tetragonal TlInSe2: theory against experiment

Direct gap
- calculated, DFT (PBEsol): 0.40 eV
- calculated, GW (G0W0@PBE): 1.35 eV
- calculated, DFT (PBE): 0.74 eV
- calculated, r2SCANh: 1.45 eV
- calculated, DFT (r2SCAN): 1.04 eV
- calculated, GW (G0W0@r2SCAN): 1.55 eV
- calculated, GLLB-SC, on the r2SCAN+rVV10 structure: 1.50 eV
- calculated, hybrid DFT (HSE06): 1.11 eV
- calculated, mBJ: 1.36 eV
- calculated, HISS, on the r2SCAN+rVV10 structure: 1.25 eV
- calculated, LC-ωPBE, on the r2SCAN+rVV10 structure: 5.05 eV
- calculated, GLLB-SC: 1.68 eV
- calculated, vdW-DF2: 0.93 eV
- calculated, DFT (LDA): 0.22 eV
- lab: 1.36 eV (smallest direct gap, TlSe type, single crystal, forbidden direct transition, extrapolated to zero pressure, optical absorption)

C11
- calculated, PET-OMAD-S (machine-learned potential): 46.01 GPa
- calculated, DFT (r2SCAN): 42.9 GPa
- calculated, hybrid DFT (HSE06): 38.1 GPa
- calculated, vdW-DF3-opt2: 46.1 GPa
- calculated, r2SCAN+D3: 47.8 GPa
- calculated, DFT (LDA): 53.9 GPa
- calculated, SCAN: 43.4 GPa
- calculated, PBE0: 39.4 GPa
- calculated, BEEF-vdW: 33.8 GPa
- calculated, DFT (PBE): 33.7 GPa
- calculated, DFT (PBEsol): 46.3 GPa
- calculated, rVV10: 44.1 GPa
- calculated, HSEsol: 48 GPa
- calculated, r2SCANh: 43.7 GPa
- lab: 42.11 GPa (single crystal, ultrasonic pulse-echo overlap)

Lattice constant c
- calculated, HSEsol: 6.81 Å
- calculated, r2SCANh: 6.892 Å
- calculated, B3LYP: 7.063 Å
- calculated, optB88-vdW: 6.953 Å
- calculated, DFT (PBEsol): 6.814 Å
- calculated, optB86b-vdW: 6.897 Å
- calculated, r2SCAN+rVV10: 6.859 Å
- calculated, vdW-DF-cx: 6.85 Å
- calculated, DFT (LDA): 6.725 Å
- calculated, PBE0: 6.909 Å
- calculated, DFT (r2SCAN): 6.905 Å
- calculated, LAK: 7.04 Å
- calculated, DFT (PBE): 6.968 Å
- calculated, hybrid DFT (HSE06): 6.913 Å
- lab: 6.847 Å
- lab: 6.833 Å (diffraction)

C66
- calculated, DFT (PBEsol): 11.9 GPa
- calculated, DFT (PBE): 8.7 GPa
- calculated, DFT (LDA): 13.8 GPa
- calculated, optB88-vdW: 11.1 GPa
- calculated, optB86b-vdW: 12.3 GPa
- calculated, vdW-DF-cx: 13.3 GPa
- calculated, PBE0: 10.1 GPa
- calculated, hybrid DFT (HSE06): 9.8 GPa
- calculated, revTPSS: 12.2 GPa
- calculated, DFT (r2SCAN): 11.1 GPa
- calculated, PBE+D3: 12.3 GPa
- calculated, vdW-DF2: 8.3 GPa
- calculated, revPBE+D3: 13.9 GPa
- calculated, rev-vdW-DF2: 11.8 GPa
- lab: 11.24 GPa (single crystal, ultrasonic pulse-echo overlap)

Density
- calculated, HSEsol: 7.25 g/cm³
- calculated, hybrid DFT (HSE06): 6.8 g/cm³
- calculated, LAK: 6.34 g/cm³
- calculated, DFT (PBE): 6.64 g/cm³
- calculated, DFT (PBEsol): 7.29 g/cm³
- calculated, r2SCAN+rVV10: 7.11 g/cm³
- calculated, rev-vdW-DF2: 7.02 g/cm³
- calculated, optB86b-vdW: 7.07 g/cm³
- calculated, DFT (r2SCAN): 6.865 g/cm³
- lab: 7.18 g/cm³ (tetragonal, single crystal, 293 K)

C13
- calculated, vdW-DF3-opt2: 17 GPa
- calculated, r2SCAN0: 14.6 GPa
- calculated, PBE0: 12.4 GPa
- calculated, DFT (PBE): 11.3 GPa
- calculated, revPBE+D3: 16.6 GPa
- calculated, hybrid DFT (HSE06): 11.9 GPa
- calculated, BEEF-vdW: 10.7 GPa
- calculated, PBE+D3: 16.3 GPa
- calculated, DFT (PBEsol): 17.51 GPa
- calculated, DFT (LDA): 22.1 GPa
- calculated, optB86b-vdW: 16.9 GPa
- calculated, revTPSS: 15.3 GPa
- calculated, DFT (r2SCAN): 14.94 GPa
- calculated, vdW-DF2: 11.7 GPa
- lab: 8.93 GPa (single crystal, ultrasonic pulse-echo overlap)

Lattice constant a
- calculated, vdW-DF2: 8.527 Å
- calculated, PBE0: 8.198 Å
- calculated, DFT (r2SCAN): 8.177 Å
- calculated, MS2: 8.073 Å
- calculated, HSEsol: 8.014 Å
- calculated, DFT (PBEsol): 7.987 Å
- calculated, revPBE+D3: 7.986 Å
- calculated, DFT (PBE): 8.275 Å
- calculated, DFT (LDA): 7.86 Å
- calculated, hybrid DFT (HSE06): 8.209 Å
- calculated, revTPSS: 8.043 Å
- calculated, HSE06+D3: 7.916 Å
- calculated, LAK: 8.428 Å
- calculated, r2SCAN0: 8.163 Å
- lab: 8.084 Å (TlSe type, 298 K, X-ray powder diffraction)
- lab: 8.075 Å

Volume
- calculated, revPBE: 31.66 Å³/atom
- calculated, DFT (r2SCAN): 28.85 Å³/atom
- calculated, optB88-vdW: 28.85 Å³/atom
- calculated, SCAN: 28.53 Å³/atom
- calculated, DFT (LDA): 26.04 Å³/atom
- calculated, hybrid DFT (HSE06): 29.11 Å³/atom
- calculated, PET-OMAD-S (machine-learned potential): 27.13 Å³/atom
- calculated, revPBE+D3: 27.31 Å³/atom
- calculated, r2SCAN+D3: 28 Å³/atom
- calculated, SevenNet-l3i5 (machine-learned potential): 29.92 Å³/atom
- calculated, DFT (PBEsol): 27.15 Å³/atom
- calculated, PBE0: 29.02 Å³/atom
- calculated, DFT (PBE): 29.82 Å³/atom
- calculated, AM05: 27.97 Å³/atom
- lab: 27.90 Å³/atom (diffraction)
- lab: 27.77 Å³/atom (diffraction)

Thermal expansion at 300 K
- calculated, a learned potential, quasi-harmonic to first order, on a structure that the potential relaxed and DFT didn't: 25.6 10⁻⁶/K
- lab: 9.65 10⁻⁶/K (TlSe type, polycrystal, 290 K, one third of volume expansion coefficient)

C12
- calculated, MS2: 16.7 GPa
- calculated, DFT (r2SCAN): 16.86 GPa
- calculated, DFT (LDA): 21.64 GPa
- calculated, PET-OMAD-S (machine-learned potential): 17.44 GPa
- calculated, HSEsol: 17 GPa
- calculated, hybrid DFT (HSE06): 14.6 GPa
- calculated, PBE0: 15 GPa
- calculated, r2SCAN+rVV10: 18.8 GPa
- calculated, BEEF-vdW: 13.3 GPa
- calculated, vdW-DF-cx: 18.4 GPa
- calculated, r2SCANh: 16.9 GPa
- calculated, DFT (PBE): 14.5 GPa
- calculated, optB86b-vdW: 18.2 GPa
- calculated, DFT (PBEsol): 17.93 GPa
- lab: 12.59 GPa (single crystal, ultrasonic pulse-echo overlap)